According to GGA-PBE, ordered NiGe$_{0.5}$Si$_{0.5}$ [P2$_1$] has a density of states within about 0.2 eV of the Fermi energy of 0.367 states/eV per atom.

At the r²SCAN+rVV10 level, neutral v$_{\mathrm{Te}}$ (site 4 of 4) in ZrMoTe$_4$ (zirconium molybdenum telluride) [P2$_1$/m] (24 atoms per supercell) shows a density of states within about 0.4 eV of the Fermi energy of 0.407 states/eV per atom.

At the GGA-PBEsol level, the (010) surface of HfTiN [Cmmm] (3.7 Å film) shows a calculated band-gap energy of 0.00 eV.

According to GGA-PBEsol, an intermetallic Ir$_2$Pd(100) slab [I4/mmm] (5.5 Å slab) has a work function Φ of 5.03 eV.

According to PBE+D3(BJ), a free-standing 2D crystal of Nb$_2$WMoS$_8$ (niobium tungsten molybdenum sulfide) [Cm] (number of layers: 1) has a density of states within about 0.2 eV of the Fermi energy of 0.475 states/eV per atom.

According to GGA-PBE, a CuPt-ordered Ga$_{0.5}$Al$_{0.5}$As(11$\bar{2}$0) slab (10.2 Å slab) has a calculated band-gap energy of 0.84 eV.

According to SevenNet-l3i5 (machine-learned potential), a free-standing 2D crystal of NbW$_3$Te$_4$Se$_4$ has a formation enthalpy of -0.40 eV per atom.

At the LDA (VWN) level, a free-standing 2D crystal of lead bromide [R$\bar{3}$m] (2-layer) shows a calculated E$_g$^dir of 2.556 eV. Experimentally, bulk PbBr2 (Pnma) has an optical gap of 3.97 eV (8 K, polarized reflectance).

At the DFT-LDA level, neutral v$_{\mathrm{Cu}}$ in MoSi2-type Hf$_2$Cu (27 atoms per supercell) shows a density of states within about 0.4 eV of the Fermi energy of 0.571 states/eV per atom.

According to PBE+D3(BJ), Cd$_{\mathrm{Ga}}$ (site 1 of 3) in InGa$_3$Se$_3$S [P3m1] (doped with 16.7% cadmium) has a lattice constant a of 3.812 Å, a unit-cell parameter c of 15.87 Å, an average bond length at the dopant site (4 nearest neighbors) of 2.612 Å and a volumetric strain based on volume per atom of 0.704 %.

At the GGA-PBEsol level, neutral v$_{\mathrm{Li}}$ in intermetallic LiIn [Pm$\bar{3}$m] (32-atom simulation cell, Li-rich chemical potentials) shows an E$_{form}$ of 0.86 eV.

According to GGA-PBEsol, a (10$\bar{1}$0)-oriented surface of Mo$_3$CrN$_4$ (molybdenum chromium nitride) [P$\bar{3}$m1] (12.2 Å slab) (remark: doubtful) has an average nearest-neighbour interatomic distance of 2.066 Å, a separation of the film's two opposite outermost atomic planes of 11.18 Å and a minimum nearest-neighbour distance of 1.890 Å.

At the HSE06@PBE level, ordered Mg$_{0.5}$Cd$_{0.5}$S [P3m1] shows a calculated band-gap energy of 2.91 eV.

At the HSE06@PBE level, the (110) surface of Ge2N2O [Imm2] (8.8 Å film) shows a VBM depth below vacuum of 7.72 eV.

According to r²SCAN, a neutral Al-on-P antisite (site 1 of 2) in Al2AsP [P3m1] (32-atom cell, from the pure elements) (remark: doubtful: it includes the strain energy of another functional's geometry) has an E$_{form}$ of 4.61 eV.

At the r²SCAN+D3(BJ)-ATM level, a thin (001)-oriented layer of zirconium silicate (~13 Å thick, outermost O replaced by S) shows a conduction band minimum below the vacuum level of 4.54 eV.

According to rev-vdW-DF2, a free-standing 2D crystal of 2H-tungsten disulfide (5-layer) has a conduction band minimum below the vacuum level of 4.30 eV. In the lab, WS2 (R3m) shows an electron affinity of 3.62 eV (film, 1 layer, inverse photoemission with UPS).

According to GGA-PBEsol, neutral v$_{\mathrm{Ge}}$ in GeSi$_4$C [P3m1] (24-atom cell, chemical potentials of the pure elements) has an E$_{form}$ of 1.56 eV.

At the r²SCAN0 level, neutral v$_{\mathrm{O}}$ in niobium oxide diiodide [P1] (32 atoms per supercell) (remark: doubtful) shows a calculated largest gap near E$_F$ of 1.517 eV and a total spin magnetic moment of the cell of 0.000 μ_B. In experiments on NbOI2 (C2), the optical gap is 1.74 eV (nanostructure, 100 nm, optical absorption).

According to PBE+D3(BJ), aluminum chloride [C2/m] has an average spacing between adjacent layers of 5.869 Å.

At the GGA-PBEsol level, Pb$_{\mathrm{In}}$ in intermetallic Li$_2$PdIn [F$\bar{4}$3m] (1 out of 8) shows a substitution energy of 0.16 eV.

According to r²SCAN, Ti5C2N3 [C2/m] has a density of states within about 0.4 eV of the Fermi energy of 0.315 states/eV per atom.

At the PBE+D3(BJ) level, Ga$_{\mathrm{Al}}$ in wurtzite aluminum nitride (1 out of 24) (remark: doubtful: it includes the strain energy of another functional's geometry) shows a substitution energy of 1.96 eV.

According to optB88-vdW, Zr$_{\mathrm{Ti}}$ (site 2 of 3) in Ti$_4$Pt$_4$Ge$_3$Si [Amm2] (1 out of 8) (remark: doubtful: it includes the strain energy of another functional's geometry) has a substitution energy of -0.21 eV.